When CsGaH2 [#63] is calculated with RS-DDH, the calculated band-gap energy is 1.7 eV. We ran HSE06 on Mg4SnTe5 [#139] and found that its calculated band-gap energy is 0.0 eV. When cadmium metasilicate (CdSiO3) [#148] is calculated with HSE06, the calculated band-gap energy is 4.2 eV. Measurements on CdSiO3 (P21/c) find a band gap of 5.1 eV (powder, 10 K, synchrotron UV-VUV luminescence excitation edge). When In2Al3P5 [#166] is calculated with LDA, the calculated band-gap energy is 0.0 eV. When K3GeSe3 [#12] (-2.4% biaxial strain in the (010) plane) is calculated with r2SCAN0, the calculated band-gap energy is 3.8 eV. When AuAlS2 [#166] (+2% biaxial strain in the (0001) plane, other dimensions held) is calculated with r²SCAN, the calculated band-gap energy is 2.1 eV. When LiHfIrGe [#216] (on the lattice of LiHfIrSi) is calculated with LDA, the calculated band-gap energy is 1.5 eV. We ran HSEsol on Al4S4TeSe [#8] (-4.5% biaxial strain in the (100) plane, other dimensions held) and found that its calculated band-gap energy is 1.0 eV. We ran MS2 on CaAl2Si2O8 [P-3] and found that its calculated band-gap energy is 5.4 eV. When PSF3 [Pmn21] (at 0.5 GPa) is calculated with optPBE-vdW, the calculated band-gap energy is 4.2 eV. When La2NbAsO8 [#119] (+2% biaxial strain in the (100) plane) is calculated with HSE06, the calculated band-gap energy is 5.9 eV. When TiNbTa4 [#216] is calculated with HSE06, the calculated band-gap energy is 0.0 eV. When GeSn3O8 [#47] is calculated with GW (G0W0 from r2SCAN), the calculated band-gap energy is 2.8 eV. When CsSrIrH6 [F-43m] (on the lattice of CsBaIrH6) is calculated with LDA, the calculated band-gap energy is 2.7 eV. We ran HSE06 on SnPb4S2Se3 [#44] and found that its calculated band-gap energy is 0.5 eV. When Cu2NiSiO4 [#10] (-0.8% uniaxial strain along [001]) is calculated with HSE06, the calculated band-gap energy is 3.1 eV. We ran rVV10 on TiPt2S3Se3 [P3m1] and found that its calculated band-gap energy is 0.0 eV. When Ti4Cr [#87] (-1.5% biaxial strain in the (001) plane) is calculated with r²SCAN, the calculated band-gap energy is 0.0 eV. When Na3ZnF6 [R3] (on the lattice of Na3HgF6) is calculated with BEEF-vdW, the calculated band-gap energy is 0.0 eV. When InGa2Al2As5 [#160] is calculated with PBE0, the calculated band-gap energy is 1.9 eV. We ran PBEsol on Y4Si3GeO14 [#6] and found that its calculated band-gap energy is 4.6 eV. We ran MS-B86bl on dilanthanum trisulfide (La2S3) [#148] (on the lattice of Lu2S3) and found that its calculated band-gap energy is 2.5 eV. Measurements on unstrained La2S3 (phase not stated) find a band gap of 2.77 eV. When K2CaCl4 [C2/m] is calculated with GW (G0W0 from r2SCAN), the calculated band-gap energy is 8.2 eV. When Mg4Cu4SnSb3 [#215] is calculated with PBEsol, the calculated band-gap energy is 0.0 eV.